| Crystal | Symmetry | System | Functional | Remark | Result | experimental value |
|---|---|---|---|---|---|---|
| VNbO<sub>4</sub> | P-42<sub>1</sub>m | - | LAK | - | total magnetic moment per atom 0.33 μ_B/atom | - |
| CrFe5Al2 | I4/mmm | -2.4% uniaxial strain along [001] | DFT-r2SCAN | doubtful: it relaxed to a cell whose proportions differ from the given one's by over 8% | cell volume per atom 12.2 Å3/atom | - |
| Ta2MnCuPt12 | I4/mmm | -1% biaxial strain in the (001) plane | DFT-PBEsol | - | unit cell dimension a 5.490 Å; c-axis length 15.67 Å; D<sub>calc</sub> 19.84 g/cm^3; mean nearest-neighbour (NN) spacing 2.737 Å; smallest first-neighbour distance of copper 2.745 Å; longest Cu bond length in the first coordination shell 2.760 Å | - |
| WP | I41md | - | DFT-PBEsol | - | calculated electronic band gap 0.00 eV | WP (Pnma): band gap 0 eV (a metal, no gap) |
| cadmium stannate | Fddd | - | r2SCAN+D3(BJ) | - | CBM effective mass 0.18 m_e | Cd2SnO4 (phase not stated): electron mass 0.22 m_e (film, 2.8e+20 carriers per cm³, degenerate n-type, varies with carrier density) |
| La<sub>2</sub>Rh<sub>4</sub>PdBi<sub>3</sub> | P-4m2 | - | DFT-r2SCAN | - | elastic stiffness coefficient c<sub>33</sub> 139.5 GPa; elastic stiffness coefficient c<sub>44</sub> 28.05 GPa; ν<sub>VRH</sub> 0.387; polycrystalline P-wave velocity 3.645 km/s; transverse elastic wave velocity in the polycrystal 1.567 km/s; Debye temperature from elastic constants 187.7 K | - |
| GdCdAsO | P4/nmm | -0.8% biaxial strain in the (001) plane | DFT-PBEsol | - | cell volume per atom 18.5 Å3/atom | - |
| hexagonal lanthanum oxysulfide | - | biaxial ε<sub>∥</sub> = +1.5%, (0001) plane | DFT (LDA) | - | calculated electronic band gap 2.85 eV | - |
| YNi<sub>4</sub>SnAl<sub>2</sub> | R-3m | - | DFT-HSE06 | - | bulk modulus B 106 GPa | - |
| ZrIr<sub>6</sub>Al | P4/mmm | uniaxial strain ε = +1% along [001] | PET-MAD-S 1.6 (machine-learned potential) | - | cell volume per atom 14.9 Å3/atom | - |
| Au<sub>4</sub>Ag | I4/m | - | SevenNet-l3i5 (machine-learned potential) | - | lowest ω<sub>opt</sub>(Γ) (< 0 if imaginary) 59.80 cm-1 | - |
| MgAg<sub>2</sub>Sn | P4/mmm | - | DFT-r2SCAN | - | DOS within ~0.2 eV of E<sub>F</sub> 0.302 states/eV per atom | - |